First-principles data

In₂C₃N₆ [No. 12], -1.5% uniaxial strain along [100] by DFT-r2SCAN -> calculated direct gap Eg,dir 1.966 eV
LaSeF [P4/nmm], on the lattice of LaSF by B3PW91 -> calculated direct gap Eg,dir 2.214 eV [expt.: unstrained LaSeF (P4/nmm): band gap = 2.3 eV (powder, diffuse reflectance)]
KTaF₆ (potassium hexafluorotantalate(V)) [No. 132], on the lattice of AgTaF6 by GW (G₀W₀@HSE06) -> calculated direct gap Eg,dir 11.49 eV
BaSiF₆ (barium fluosilicate) [No. 166] by HISS -> calculated direct gap Eg,dir 11.45 eV
CsRb2TaPo4 [I-42m] by optB88-vdW -> calculated direct gap Eg,dir 1.090 eV
YAgO₂ [No. 194] by TASK -> calculated direct gap Eg,dir 2.903 eV
SnCaSeO₆ [No. 149] by DFT-HSE06 -> calculated direct gap Eg,dir 4.571 eV, hole effective mass (harmonic mean over directions) 4.336 m_0, VRH shear modulus G 57.45 GPa, Young's modulus E in the Hill approximation 147.4 GPa, C11 272.4 GPa, C12 126.4 GPa
NaClF [No. 139] by B1WC -> calculated direct gap Eg,dir 3.680 eV
LaSrAsS [No. 160], +5.4% shear strain between [11-20] and [0001] by DFT-HSE06 -> calculated direct gap Eg,dir 1.622 eV
cubic cadmium difluoride, -2.25% uniaxial strain along [111], other dimensions held by DD-r2SCANH -> calculated direct gap Eg,dir 8.035 eV [expt.: unstrained CdF2 (Fm-3m): smallest direct gap = 8.4 eV]
Be₇CdS₅Se₃ [No. 156], +1.5% biaxial strain in the (0001) plane by DD-r2SCANH -> calculated direct gap Eg,dir 3.753 eV
Pb2MgSnS4 [Pmm2], on the lattice of Pb2CdSnS4 by HISS -> calculated direct gap Eg,dir 0.332 eV